Simulation summary

When Li5CuO3 (space group Imm2) is calculated with r2SCANh, the energy of formation is -1.6 eV/atom.

We ran r2SCAN+rVV10 on monoclinic Pt2ThO6 (space group No. 11) and found that its energy of formation is -1.7 eV/atom.

We ran GGA-PBE on Li2Rh3B2 (space group Pbam) and found that its energy of formation is -0.5 eV/atom.

When cubic perovskite BaThO3 is calculated with r2SCAN meta-GGA, the energy of formation is -3.5 eV/atom.

We ran r2SCAN+rVV10 on CaBe(OH)4 (space group I41/a) and found that its energy of formation is -1.9 eV/atom.

When monoclinic NaOsO3 (space group No. 11) is calculated with r2SCAN meta-GGA, the energy of formation is -1.4 eV/atom.

We ran HSE06 hybrid DFT on RbScHfO4 (space group C2/m) and found that its energy of formation is -3.2 eV/atom.

When UO2 (Fm-3m) is measured, the formation enthalpy is -270 kcal/mol (298 K). We ran r2SCAN meta-GGA on cubic UO2 (space group No. 225) and found that its energy of formation is -3.7 eV/atom.

When NiP2 (C2/c) is measured, the formation enthalpy is -129 kJ/mol (powder, thermochemical tables). We ran r2SCAN meta-GGA on monoclinic NiP2 (space group No. 14) and found that its energy of formation is -0.4 eV/atom.

When orthorhombic KCuCoSe2 (space group No. 66) is calculated with r2SCAN meta-GGA, the energy of formation is -0.7 eV/atom.

We ran r2SCAN+U on rhombohedral Ni9O8F2 (space group No. 166) and found that its energy of formation is -1.4 eV/atom.

As measured, CuInTe2 (I-42d) has a formation enthalpy of -107.1 kJ/mol. We ran HSEsol on chalcopyrite CuInTe2 and found that its energy of formation is -0.4 eV/atom.

When trigonal Ni2TeO6 (space group No. 149) is calculated with r2SCAN+U, the energy of formation is -1.0 eV/atom.

When CsRbTc2I6 (space group Fm-3m) is calculated with r2SCAN meta-GGA, the energy of formation is -0.6 eV/atom.

When monoclinic TaTe2 (space group No. 8) is calculated with r2SCAN+rVV10, the energy of formation is -0.4 eV/atom.

When tetragonal RbAlF4 (space group No. 123) is calculated with r2SCAN+rVV10, the energy of formation is -3.7 eV/atom.

When rhombohedral (PI3)(P4O9) (space group No. 160) is calculated with r2SCAN+D4, the energy of formation is -1.5 eV/atom.

When RbAg2VS4 (space group I-42m) is calculated with r2SCAN+rVV10, the energy of formation is -0.8 eV/atom.

We ran r2SCAN+rVV10 on rhombohedral La8Ru3I4 (space group No. 166) and found that its energy of formation is -0.9 eV/atom.

We ran GGA-PBE on tetragonal HgMnCrF6 (space group No. 131) and found that its energy of formation is -2.1 eV/atom.

We ran r2SCAN meta-GGA on Ag2BaGeS4 (space group I-42m) and found that its energy of formation is -0.9 eV/atom.

Measurements on MnO2 (pyrolusite, P42/mnm) find a formation enthalpy of -520.9 kJ/mol, or -1.8 eV/atom (298 K). When λ-MnO2 is calculated with r2SCANh, the energy of formation is -1.8 eV/atom.

We ran GGA-PBE on tetragonal Ca2NiN2 (space group No. 139) and found that its energy of formation is -0.7 eV/atom.

When tetragonal Fe4NiP (space group No. 124) is calculated with r2SCAN meta-GGA, the energy of formation is 0.0 eV/atom.

We ran r2SCAN+rVV10 on monoclinic AgFeCl5 (space group No. 12) and found that its energy of formation is -0.9 eV/atom.

When tetragonal Mn2PCl (space group No. 99) is calculated with r2SCAN+rVV10, the energy of formation is -0.6 eV/atom.

We ran r2SCAN+U+rVV10 on monoclinic V2O3(OH) (space group No. 4) and found that its energy of formation is -2.2 eV/atom.

When rhombohedral Cs7Pb2Bi3Sb6 (space group No. 160) is calculated with r2SCAN+rVV10, the energy of formation is -0.4 eV/atom.

We ran r2SCAN meta-GGA on RuReO6 (space group R-3) and found that its energy of formation is -1.3 eV/atom.

We ran r2SCAN+rVV10 on half-Heusler YPdBi (space group No. 216) and found that its energy of formation is -1.0 eV/atom.

When cubic Na2LiN (space group No. 225) is calculated with r2SCAN meta-GGA, the energy of formation is 0.3 eV/atom.

When orthorhombic K2SiTe3 (space group No. 36) is calculated with r2SCAN meta-GGA, the energy of formation is -0.7 eV/atom.